Computed values

Al1 B1 N2 in P3m1 (under +6.75% shear between [11$\bar{2}$0] and [1$\bar{1}$00]) was studied in PBEsol on HSE06 bands+SOC, where its one-third of the trace of the electron mobility tensor at 300 K equals 84.26 cm²/Vs. Rb2AuCuSe2 in C2/m (+2% uniaxial strain along [001], other dimensions held) was studied in r2SCAN+D3(BJ)-ATM+SOC, where its calculated E$_g$^dir equals 1.657 eV. Cd1 Mg2 S2 Se1 in Imm2 was studied in PBEsol, where its lowest optical phonon frequency at Γ (imaginary shown as negative) equals 62.82 cm-1, its mean electronic dielectric constant ε$_∞$ equals 5.011 and its orientationally averaged refractive index in the long-wavelength limit equals 2.239. strontium monoselenide in P6$_3$/mmc was studied in PBEsol (remark: without LO-TO splitting), where its highest phonon wavenumber at q = 0 (without LO–TO splitting) equals 183 cm-1. MnP-type WP in Pnma was studied in LDA, where its density of states within about 0.2 eV of the Fermi energy equals 0.407 states/eV per atom. Mg2 P4 Pb1 Si1 in I$\bar{4}$ (constrained to the Mg$_2$PbSiAs$_4$ lattice) was studied in PET-OMat-S (machine-learned potential) (remark: without LO-TO splitting), where its highest phonon wavenumber at q = 0 (without LO–TO splitting) equals 386 cm-1. HgSiF6 in R-3 was studied in PBE0, where its lowest optical phonon frequency at Γ (imaginary shown as negative) equals 91.19 cm-1. Within r2SCAN, Sc3In4Si2 in P-62m is found to have a bulk resistivity at room temperature of 84.3 μΩ-cm. Within PET-OMat-S+D3(BJ) (machine-learned potential), zirconium tungstate in P$\bar{3}$m1 is found to have an atomic volume of 17.2 Å³/atom. Measurements on ZrW2O8 (P213) find a volume of 17.44 Å³/atom (diffraction). La2ZnCu in Amm2 was studied in HSE06, where its atomic volume equals 26.6 Å³/atom. intermetallic MnCoGa in I4mm was studied in r2SCAN, where its C12 equals 135.0 GPa, its C13 equals 128.3 GPa, its C33 equals 199.2 GPa, its C44 equals 107.2 GPa, its max. atomic spin moment m$_s$ equals 3.623 μB and its Poisson's ratio (Voigt–Reuss–Hill average) equals 0.299. Within r2SCAN, Bi4 Rh4 S1 Se3 in R3 ([11$\bar{2}$0] axis strained uniaxially by +1.6%) is found to have a lowest optical phonon frequency at Γ (imaginary shown as negative) of 78.69 cm-1.